{"compound": "As1 In2 P1", "space_group": "Cm", "method": "rSCAN", "volume [Å³ per atom]": 27.0}
{"compound": "Bi1 P1 S1 Te2", "space_group": "R3m", "method": "MACE-MPA-0+D3(BJ) (machine-learned potential)", "formation energy [eV per atom]": -0.04}
{"compound": "spinel CdAl₂O₄", "system": "+0.8% strain applied along the [001] axis", "method": "GLLB-SC", "mean electron effective mass [electron masses]": 0.37}
{"compound": "Al4 Co1 Ni2 Rh1", "space_group": "Imma", "method": "DFT-PBEsol", "net magnetic moment [μB per atom]": 0.06}
{"compound": "Co3Pd", "space_group": "P-6m2", "method": "DFT-PBEsol", "formation energy [eV per atom]": 0.09}
{"compound": "KLaHfSnO6", "space_group": "P4mm", "system": "+2.4% biaxial strain in the (001) plane", "method": "DFT-PBEsol", "volume [Å³ per atom]": 14.0}
{"compound": "Nb₂AlC MAX phase", "space_group": "P6₃/mmc", "system": "under biaxial strain of +1.6% in the (11-20) plane, other dimensions fixed", "method": "DFT-PBEsol", "mean distance to the nearest neighbour [Å]": 2.359, "shortest distance from C to its first shell of neighbours [Å]": 2.177, "longest distance from C to its first shell of neighbours [Å]": 2.190}
{"compound": "Ge1 Si1 W1", "space_group": "I4mm", "method": "rVV10", "formation energy [eV per atom]": 0.03}
{"compound": "diamond cubic Si", "space_group": "Fd-3m", "method": "GW (G0W0 from PBE)", "theoretical band gap [eV]": 1.14, "experimental value": "band gap = 1.12 eV (cubic, 298 K)"}
{"compound": "In2 O3", "space_group": "Fdd2", "method": "DFT-PBE", "bulk modulus [GPa]": 119, "experimental value": "In2 O3 (Ia-3): bulk modulus = 184 GPa (powder, synchrotron XRD in diamond anvil cell at room temperature)"}
{"compound": "CuAsCl4", "space_group": "C2/m", "method": "DFT (LDA)", "remark": "doubtful: the gap is so narrow that the bands may be inverted", "mean electron effective mass [electron masses]": 0.68}
{"compound": "C1 Ge2", "space_group": "Fd-3m", "method": "PET-OMAD-S (machine-learned potential)", "formation energy [eV per atom]": 0.82}